Q: What does r2SCAN give for MnCu3 in Pm-3m, #221?
A: The bulk elastic modulus is 136 GPa.

Q: What does r2SCAN+rVV10 give for Sr2AuSb in Fm-3m?
A: The theoretical density is 6.82 g/cm3, the energy above the lowest-energy combination of other phases is 16 meV/atom and the crystal binding energy relative to isolated atoms is 3.68 eV per atom.

Task: estimate the r2SCAN result for MnFeSi2 in Fm-3m, #225.
Answer: modulus of elasticity in shear 135 GPa and Young modulus 345 GPa

Q: What does r2SCAN+rVV10 give for SnSiTe3 in P-31m?
A: The computed bandgap energy is 0.00 eV.

Q: What does r2SCAN+U give for LiNbO3-type manganese titanate?
A: The maximum on-site magnetic moment is 4.16 μB, the net magnetization is 0.00 T and the lowest energy among non-FM spin configurations, referenced to FM is -22 meV per magnetic atom.
When it is measured, the ordered moment is 3.9 μB (for Mn, 2 K, neutron diffraction).

Q: What does r2SCAN give for the (114) surface plane of scheelite gadolinium vanadate?
A: The specific surface energy is 0.97 J m⁻².

Q: What does Boltzmann equation in r2SCAN give for iron diboride (FeB2) in Pnma, #62?
A: The ratio of coherence conductivity κc to total lattice thermal conductivity κL at 300 K (BTE with the r2SCAN functional) is 0.40 %, the highest-to-lowest directional ratio of lattice thermal conductivity κl at 300 K obtained by solving the BTE with r2SCAN force constants is 1.13, the lowest directional κL at 300 K (r2SCAN, phonon BTE) is 50.58 W/(m K), the average relative linewidth ⟨Γ/ω⟩ at 300 K from the r2SCAN phonon Boltzmann equation is 0.41 % and the mean phonon thermal conductivity at 300 K calculated with the r2SCAN functional is 53.1 W/(m K).

Q: What does HSE06 give for Ba4Ta2O9 in P6_3/m, #176?
A: The computed Eg (direct) is 5.67 eV, the theoretical density is 6.60 g/cm3 and the energy above the lowest-energy combination of other phases is -32 meV/atom.

Q: What does HSE06 give for HgBeS2 in I-42d, #122?
A: The lattice thermal conductivity along the most conductive direction at 300 K from the Boltzmann transport equation with HSE06 is 2.79 W/(m K).

Q: What does Boltzmann equation in r2SCAN give for MgAs2 in I4_122, #98?
A: The ratio of coherence conductivity κc to total lattice thermal conductivity κL at 300 K (BTE with the r2SCAN functional) is 1.23 %, the highest-to-lowest directional ratio of lattice thermal conductivity κl at 300 K obtained by solving the BTE with r2SCAN force constants is 1.47, the lowest directional κL at 300 K (r2SCAN, phonon BTE) is 6.26 W/(m K), the average relative linewidth ⟨Γ/ω⟩ at 300 K from the r2SCAN phonon Boltzmann equation is 0.82 %, the directionally averaged lattice thermal conductivity κL at 300 K from the r2SCAN phonon BTE is 7.23 W/(m K) and the isotropically averaged lattice contribution to the thermal conductivity for a crystallite size of 20 nm at 300 K (DFT, r2SCAN) is 2.31 W/(m K).

Task: estimate the r2SCAN result for Sm3AlO6 in Cmc2_1, #36.
Answer: max. k_t² 0.2 %, piezoelectric charge coefficient d33 along the direction of its maximum 2.5 pC/N, maximum longitudinal piezoelectric constant e33 0.23 C m⁻², largest thin-film transverse piezoelectric coefficient e31,f 0.40 C m⁻², maximum piezoelectric voltage constant g33 20.0 mV m/N and (e31,f²/ε)_max 1.3 GPa

Task: estimate the Boltzmann equation in r2SCAN+rVV10, with S's mass set to 79 result for MgIn2Se2S2 in R-3m (temperature: 300, grain: 50, mass of: S, mass: 79.0).
Answer: directionally averaged κL at 300 K from the r2SCAN phonon BTE with one element's mass altered 6.44 W/(m K), largest eigenvalue of κ_lat (r2SCAN, phonon BTE, T = 300 K, one element's mass altered) 8.94 W/(m K), lowest directional κL at 300 K (r2SCAN, phonon BTE, mass of one element altered) 1.43 W/(m K), κ_lat anisotropy ratio (max/min) at 300 K from the r2SCAN phonon BTE with mass substitution on a single element 6.26, orientationally averaged lattice thermal conductivity κl at 300 K with monoisotopic elements and mass substitution on one species (Peierls–Boltzmann equation, r2SCAN) 6.52 W/(m K) and mean relative phonon linewidth at 300 K (BTE, r2SCAN, one element's mass changed) 2.17 %

Task: estimate the r2SCAN+rVV10 result for cristobalite-type boron arsenate.
Answer: theoretical density 3.71 g/cm3, energy above the lowest-energy combination of other phases -53 meV/atom and crystal binding energy relative to isolated atoms 5.33 eV per atom
When it is measured, the density is 3.64 g/cm³.

Task: estimate the r2SCAN+rVV10 result for strontium tetraborate (SrB4O7) in Pmn2_1, #31.
Answer: modulus of elasticity in shear 134 GPa and Young modulus 317 GPa

Q: What does r2SCAN give for Lu2GeTe in R-3m, #166?
A: The theoretical density is 8.81 g/cm3, the energy above the lowest-energy combination of other phases is -47 meV/atom, the crystal binding energy relative to isolated atoms is 4.96 eV per atom and the total DOS at the Fermi energy is 0.10 per eV per atom.

Task: estimate the PBEsol result for Li4Sr2MgSi2N6 in C2/m (temperature: 300).
Answer: κL along the c axis at 300 K from the phonon BTE with PBEsol 3.34 W/(m K)

Q: What does r2SCAN+rVV10 give for potassium tetratitanate (K2Ti4O9) in C2/m, #12?
A: The total magnetic moment per atom is 0.00 μB/atom.

Task: estimate the r2SCAN result for Fe3Si in Fm-3m.
Answer: average volume per atom 11.1 Å3/atom
Measurements on it find a volume of 11.34 Å³/atom (diffraction).

Q: What does r2SCAN give for the (201) surface of TiRhSi in Pnma?
A: The vacuum work function is 4.25 eV.

Task: estimate the r2SCANh result for KCuS in Pnma, #62.
Answer: total magnetic moment per atom 0.00 μB/atom

Q: What does r2SCAN give for ScTl in P4/mmm?
A: The modulus of elasticity in shear is 32 GPa and the Young modulus is 83 GPa.

Q: What does r2SCANh give for NdBi3O6 in R3 (remark: 4f levels left out)?
A: The computed bandgap energy is 3.39 eV.

Q: What does r2SCAN+rVV10 give for the (001) surface plane of SrSn3Se4 in Pm, #6?
A: The specific surface energy is 0.50 J m⁻².

Q: What does r2SCAN+U with the gap of HSE06, with independent particles give for Y3VO6 in Cmc2_1, #36?
A: The extinction coefficient k of the film at 193 nm is 0.30 and the refractive index n of the film at 193 nm is 2.54.